Computed values

Q: What does optB86b-vdW give for C1 Si1 Sn1 Ta1 [P3m1]?
A: The calculated band gap is 0.0 eV.

Q: What does PBEsol give for BaSrF4 [Pmn21]?
A: The calculated band gap is 6.6 eV.

Q: What does PBE give for SnGeSi2O8 [C2] (-3% biaxial strain in the (001) plane)?
A: The calculated band gap is 3.3 eV.

Q: What does optB88-vdW give for Bi3 Ga2 In1 [P3m1]?
A: The calculated band gap is 0.0 eV.

Task: estimate the PBE+D4 result for Cu1 Hg1 S1 Te1 [P3m1].
Answer: calculated band gap 0.0 eV

Q: What does PBEsol give for InAl2P3 [P3m1]?
A: The calculated band gap is 1.3 eV.

Task: estimate the LDA result for AsTaO4 [Cmmm].
Answer: calculated band gap 0.8 eV

Task: estimate the RPBE result for Cd1 O2 Zn1 [Cm].
Answer: calculated band gap 0.2 eV

Task: estimate the LAK result for Al2 Lu1 O6 Y1 [P4/mmm] (at 4.5 GPa).
Answer: calculated band gap 3.6 eV

Task: estimate the PBEsol result for a 2D form of Bi2 Sb4 Se3 Te6.
Answer: calculated band gap 0.6 eV

In the lab, unstrained Mg1 Te4 Zn3 (alloy, F-43m) shows a band gap of 2.4 eV (UV-vis-NIR transmittance).
Task: estimate the HSE06@PBE result for Mg1 Te4 Zn3 [P3m1] (on the lattice of CdZn3Te4).
Answer: calculated band gap 1.9 eV

Q: What does optB88-vdW give for Mo2 S3 Te5 W2 [Pm] (-0.75% uniaxial strain along [100])?
A: The calculated band gap is 0.6 eV.

Q: What does HSE06@PBE give for O3 Si1 Zn1 [C2/m]?
A: The calculated band gap is 4.5 eV.

Q: What does PBEsol give for Hf3 S8 Sn1 [P-3m1] (+1% biaxial strain in the (0001) plane)?
A: The calculated band gap is 0.8 eV.

Task: estimate the HSEsol result for Ga2 N5 Sc2 Y1 [I-4m2].
Answer: calculated band gap 2.9 eV

Q: What does PBEsol give for SrCdO2 [P4/mmm] (remark: doubtful: the gap is so narrow that the bands may be crossed or inverted)?
A: The calculated band gap is 0.0 eV.